Q: What does r2SCAN+rVV10 give for InF3 in R-3c?
A: The magnetic moment per atom is 0.00 μB/atom.

Q: What does hybrid DFT (HSE06) give for Bi2CrO6 in No. 121?
A: The computed E_gap is 3.50 eV.
Measurements on Bi2CrO6 (phase not stated) find a band gap of 2.05 eV.

Q: What does r2SCAN+U give for La2CoCrO6 in No. 2?
A: The V/N is 11.9 Å³ per atom.

Task: estimate the DFT (r2SCAN) result for Zn2NCl in No. 166.
Answer: computed E_gap 0.87 eV
Experiment gives Zn2NCl (Pna21) a band gap of 3.21 eV.

Q: What does DFT (r2SCAN) give for pyrochlore AgSbO3?
A: The ρ is 6.78 g/cm^3, the E_hull (compound itself excluded from the hull) is -54 meV/atom and the cohesive energy Ec is 3.94 eV atom⁻¹.

Q: What does DFT (r2SCAN) give for TiNb3S6 in No. 182?
A: The V/N is 18.2 Å³ per atom.

Q: What does r2SCAN+U give for Rb2MgCrF6 in No. 65?
A: The formation energy per atom is -3.21 eV atom⁻¹.

Task: estimate the DFT (r2SCAN) result for PaRu2Os2B4 in No. 77.
Answer: excess of the DOS just below EF over the DOS just above EF -38 % and smaller of the densities of states just below and just above the Fermi level 0.29 per eV per atom

Task: estimate the DFT (r2SCAN) result for Fe2Ge2Se7 in No. 5.
Answer: computed E_gap 0.66 eV

Q: What does r2SCAN+rVV10 give for Pb2ReO4F3 in Pmn21?
A: The V/N is 15.7 Å³ per atom.

Q: What does DFT (r2SCAN) give for Cs2AuSn2 in No. 82?
A: The formation energy per atom is -0.34 eV atom⁻¹.

Q: What does r2SCAN+rVV10 give for Cu2O3 in P21/m?
A: The V/N is 10.0 Å³ per atom.

Task: estimate the DFT (r2SCAN) result for YbHCl in No. 129.
Answer: V/N 16.2 Å³ per atom

Q: What does r2SCAN+U+rVV10 give for MnAl2O4 in No. 74?
A: The V/N is 9.8 Å³ per atom.

Q: What does hybrid DFT (HSE06) give for BaMoO3 in No. 123?
A: The HSE06 band gap is 1.10 eV.

Q: What does DFT (r2SCAN) give for K2Ta3Se9 in No. 8 (non-spin-polarized)?
A: The ρ is 5.49 g/cm^3, the cohesive energy Ec is 4.35 eV atom⁻¹ and the electronic DOS g(EF) is 0.227 per eV per atom.

Task: estimate the DFT (r2SCAN) result for CuCrO4 in Cmcm.
Answer: magnetic moment per atom 0.00 μB/atom

Task: estimate the DFT (r2SCAN) result for MnFeCo in No. 129 (remark: the magnetic order is undecided).
Answer: largest atom-resolved magnetic moment 3.47 μ_B, magnetization 0.00 T, absolute value of the spin polarization at EF 0.0 % and energy advantage of parallel spin alignment over the best alternative arrangement -9 meV per magnetic atom

Q: What does r2SCAN+U give for CaCoF4 in C2/c?
A: The largest atom-resolved magnetic moment is 2.60 μ_B, the magnetization is 0.00 T and the energy advantage of parallel spin alignment over the best alternative arrangement is -2 meV per magnetic atom.

Task: estimate the DFT (PBEsol) result for CaThNi4 in No. 216.
Answer: ρ 9.30 g/cm^3 and electronic DOS g(EF) 0.29 per eV per atom

Task: estimate the DFT (PBE) result for Li2ZrF6 in P-31m.
Answer: formation energy per atom -3.42 eV atom⁻¹

Q: What does DFT (r2SCAN) give for LiNdTeS in No. 166?
A: The V/N is 26.1 Å³ per atom.

Q: What does DFT (PBE) give for chalcopyrite BeCN2?
A: The V/N is 6.2 Å³ per atom.

Q: What does DFT (PBE) give for B2 SmRh?
A: The shear modulus is 28 GPa and the modulus of elasticity is 77 GPa.